Simulation summary

CsPb2Br5 in Cmmm, No. 65 by HSE06 hybrid DFT → calculated band gap 2.6 eV; vs measured: CsPb2Br5 (tetragonal layered, I4/mcm): optical gap = 3.4 eV (single crystal, UV-vis absorption)
YFeN2 in P4/nmm by r2SCAN meta-GGA → calculated band gap 0.0 eV
NiZrF6 in Fm-3m, No. 225 by DFT (PBE) → calculated band gap 1.9 eV
MgInGaTe4 in P3m1, No. 156 by HSEsol → calculated band gap 0.6 eV
zircon-type yttrium arsenate by HSE06 hybrid DFT → calculated band gap 6.1 eV
Rb2CuTaS4 in Fddd, No. 70 by HSE06 hybrid DFT → calculated band gap 3.4 eV
barium gadolinium fluoride in C2/c, No. 15 by DFT (PBE) → calculated band gap 4.6 eV
LuAgTe2 in P-3m1, No. 164 by HSE06 hybrid DFT → calculated band gap 1.2 eV
rubidium cobalt trichloride in Pm-3m, No. 221 by HSE06 hybrid DFT → calculated band gap 3.4 eV
indium(III) telluride in R3m, No. 160 by HSE06 hybrid DFT → calculated band gap 1.0 eV; vs measured: In2Te3 (F-43m): band gap = 1.0 eV (298 K)
Li2AgAsSe4 in I-4 by HSE06 hybrid DFT → calculated band gap 1.9 eV
MoNiPt in Imm2, No. 44 by r2SCAN meta-GGA → calculated band gap 0.0 eV
LiY2CuSe4 in P3m1 by HSE06 hybrid DFT → calculated band gap 2.3 eV
potassium chlorate phase I by HSE06 hybrid DFT → calculated band gap 7.3 eV; vs measured: band gap = 8.0 eV (reflection and photoemission yield spectra)
iron vanadate in Pnc2, No. 30 by HSE06 hybrid DFT → calculated band gap 2.9 eV; vs measured: FeVO4 (P-1): optical gap = 2.1 eV
C14 CeOs2 in P63/mmc, No. 194 by r2SCAN meta-GGA → calculated band gap 0.0 eV; vs measured: band gap = 0 eV (C14 (MgZn2 type), a metal, no gap)
Ta2NiH in I4/mcm by r2SCAN meta-GGA → calculated band gap 0.0 eV
K5Pb3As3 in Pnma, No. 62 by r2SCAN+rVV10 → calculated band gap 1.0 eV
Lu2NiMnO6 in R3 by r2SCAN+U → calculated band gap 2.0 eV; vs measured: Lu2NiMnO6 (P21/c): band gap = 1.56 eV (UV-visible absorption)
sulvanite copper niobium sulfide in P-43m, No. 215 by HSE06 hybrid DFT → calculated band gap 2.6 eV
TeSeO6 in R-3, No. 148 by HSE06 hybrid DFT → calculated band gap 2.6 eV
jacutingaite (HgPt2Se3) by HSE06+D3 → calculated band gap 0.0 eV
Cs2Te in Pnma by HSE06 hybrid DFT → calculated band gap 2.6 eV; vs measured: band gap = 3.2 eV (p-type)
LiRaSF in P4/nmm, No. 129 by HSE06 hybrid DFT → calculated band gap 4.7 eV